Computed values

tetragonal Cd2 Cu2 N1 (P4/mmm), 6 GPa
functional: PBEsol
DOS within ~0.2 eV of E_F: 0.352 states/eV per atom

monoclinic Cu2 Ir2 Mo1 W3 (Pm)
functional: SevenNet-l3i5 (machine-learned potential)
lowest zone-center optical phonon frequency (negative if imaginary): 57.66 cm-1

La2MnFeO6 (R-3), +1% uniaxial strain along [0001]
functional: PBEsol
remark: not the ground state
net magnetization: 0.1 μB per atom

cubic Mn2 Te4 Zn1 (Fd-3m), ε_biax = -0.8% in the (110) plane
functional: PBE
ρ: 6.055 g/cm3
mean nearest-neighbour distance: 2.686 Å
shortest center-to-vertex distance in the Mn coordination polyhedron: 2.760 Å
longest center-to-vertex distance in the Mn coordination polyhedron: 2.771 Å
ε_zz (z normal to the (110) plane): 0.724 %

cubic dimagnesium carbide (Mg2C) (Fm-3m), uniaxially strained by -2.4% along [001]
functional: r²SCAN+D4
conduction-band effective mass: 0.27 mₑ

orthorhombic Na2 S2 Zn1 (Ibam)
functional: PBE
mean atomic volume: 22 Å3/atom

trigonal F6 Fe1 Mg1 Sr1 (P-31c)
functional: r2SCAN
highest spin moment of any atom: 3.700 Bohr magnetons

rhombohedral perovskite LAO, 12 GPa
functional: PBEsol
mean atomic volume: 10 Å3/atom
experiment: LaAlO3 (R-3c) at ambient pressure: volume 11.05 Å³/atom (diffraction)

hexagonal Cd5 Cu5 Sr2 (P-6m2)
functional: SevenNet-l3i5 (machine-learned potential)
remark: without LO-TO splitting
top zone-centre optical mode: 208 cm-1

tetragonal Ca6 Ge1 Sr1 (P4/mmm)
functional: SevenNet-0 (machine-learned potential)
c44: 6.79 GPa

cubic Cl6 Cs2 Cu1 In1 (Fm-3m)
functional: PET-MAD-S 1.6 (machine-learned potential)
enthalpy of formation: -1.6 eV per atom

rhombohedral Fe1 La2 Na1 O6 (R-3), ε_biax = +2% in the (11-20) plane
functional: vdW-DF-cx
highest spin moment of any atom: 2.299 Bohr magnetons